Simulation summary

With HISS, we obtain for ordered Ba$_{0.5}$Sr$_{0.5}$PdP(11-20) surface (P-3m1) (8.3 Å thick film) (remark: doubtful) a theoretical band gap E$_g$ of 0.25 eV.

With PBEsol, we obtain for a (100) slab of rammelsbergite (NiAs$_2$) (Pnnm) (11.8 Å thick film) a theoretical band gap E$_g$ of 0.00 eV. In experiments on bulk NiAs2 (β, rammelsbergite, marcasite type, Pnnm), the band gap is 0.05 eV (ceramic, thermal gap, approximate, from data at 400-500 K, resistivity vs temperature).

Calculations on intermetallic NiPdZn$_{10}$ (Imm2) with HSEsol+SOC yield a theoretical band gap E$_g$ of 0.00 eV.

With PBEsol, we obtain for Sr$_8$Bi$_3$SbO$_2$ (Amm2) (remark: doubtful: a reported test of magnetic order or of stability may not show what is said of it) a theoretical band gap E$_g$ of 0.86 eV.

Calculations on the (11-20) surface of Ti2AgAl3 (P3m1) (7.3 Å film) with HSE12s yield a theoretical band gap E$_g$ of 0.00 eV.

Calculations on the iridium aluminum boride Ir$_6$Al$_2$B (Fm-3m) with rMS-RPBEl yield a theoretical band gap E$_g$ of 0.00 eV.

With mBEEF, we obtain for a (101) slab of tungsten silicide WSi (P4/nmm) (11.0 Å thick film) a theoretical band gap E$_g$ of 0.00 eV.

With HSEsol+SOC, we obtain for the (110) surface of Ta5Ru (P4/mmm) (6.8 Å film) a theoretical band gap E$_g$ of 0.00 eV.

With WC, we obtain for the (001) surface of ScCu2Si (Cmcm) (6.3 Å film) a theoretical band gap E$_g$ of 0.00 eV.

Calculations on a (10-10) slab of zirconium iridium arsenide ZrIrAs (P-62m) (22.7 Å thick film) with HSE06 yield a theoretical band gap E$_g$ of 0.00 eV.

With PBEsol, we obtain for the zinc tin oxide ZnSnO$_3$ (Pnc2) a theoretical band gap E$_g$ of 0.84 eV. In experiments on ZnSnO3 (R-3), the band gap is 3.7 eV (powder, optical absorption).

With HSE06, we obtain for a (010) thin film of ordered Ga$_{0.5}$Al$_{0.5}$N (approximately 8 Å thick, with B on the outermost Ga sites) a theoretical band gap E$_g$ of 2.45 eV.

With HSE06, we obtain for InGa4BP6 (Cm) a theoretical band gap E$_g$ of 1.38 eV.

With BEEF-vdW, we obtain for the (11-20) surface of Al2PSb (R3m) (6.2 Å film) a theoretical band gap E$_g$ of 0.22 eV.

Calculations on the (001) surface of BaLa2SnO6 (P21/c) (8.7 Å film) with HSE06 yield a theoretical band gap E$_g$ of 3.77 eV.

Calculations on FrAgSnCl$_4$F$_2$ (C2) with HISS yield a theoretical band gap E$_g$ of 4.76 eV.

With MS-B86bl, we obtain for a (11-20) slab of tantalum niobium carbide TaNbC (P3m1) (4.7 Å thick film) a theoretical band gap E$_g$ of 0.00 eV.

Calculations on the scandium zinc silicide Sc$_4$Zn$_3$Si (R-3m) with HSE06 yield a theoretical band gap E$_g$ of 0.00 eV.

With HSE06, we obtain for the tin hafnium fluoride Sn$_2$HfF$_8$ (C2/m) a theoretical band gap E$_g$ of 5.06 eV.

Calculations on the barium gold indium germanide BaAuIn$_2$Ge (I4mm) with OFR2 yield a theoretical band gap E$_g$ of 0.00 eV.

Calculations on the barium gallium silicide Ba$_3$Ga$_2$Si$_4$ (C2/m) with HSE06 yield a theoretical band gap E$_g$ of 0.00 eV.

Calculations on the silver zinc gallium sulfide AgZnGaS$_3$ (Cm) with HISS yield a theoretical band gap E$_g$ of 2.40 eV.

With PBEsol, we obtain for the barium cadmium titanium selenide BaCdTiSe$_4$ (P2$_1$/m) a theoretical band gap E$_g$ of 1.19 eV.

Calculations on intermetallic Co$_3$PtCu$_5$ (Fmm2) with r²SCAN yield a theoretical band gap E$_g$ of 0.00 eV.

Calculations on ordered BeHg$_{0.5}$Zn$_{0.5}$S$_2$(010) surface (Cm) (9.2 Å thick film) with HSE06 yield a theoretical band gap E$_g$ of 3.16 eV.

Calculations on ordered GaP$_{0.2}$As$_{0.6}$Sb$_{0.2}$(11-20) surface (R3m) (6.1 Å thick film) with HSE06 yield a theoretical band gap E$_g$ of 0.82 eV.

With WC, we obtain for ordered AgTe$_{1.5}$S$_{0.5}$(010) surface (Cc) (18.1 Å thick film) a theoretical band gap E$_g$ of 0.00 eV.

With HSE06, we obtain for a (100) slab of calcium manganese ruthenium germanide CaMnRuGe$_2$ (I-4m2) (8.0 Å thick film) a theoretical band gap E$_g$ of 0.00 eV.

Calculations on intermetallic Fe$_2$CoNi$_2$(0001) surface (R-3m) (10.1 Å thick film) with PBEsol+DMFT yield a theoretical band gap E$_g$ of 0.00 eV.

Calculations on the (11-20) surface of AlNbC2 (R-3m) (9.3 Å film) with LDA yield a theoretical band gap E$_g$ of 0.00 eV.

Calculations on an isolated sheet of GeSSe (Pmm2) (layer count 2) with HSE06+D3 yield a theoretical band gap E$_g$ of 1.11 eV.

With r²SCAN, we obtain for Rb$_2$IrO$_2$F$_4$(110) surface (C2/m) (5.2 Å thick film) a theoretical band gap E$_g$ of 0.32 eV.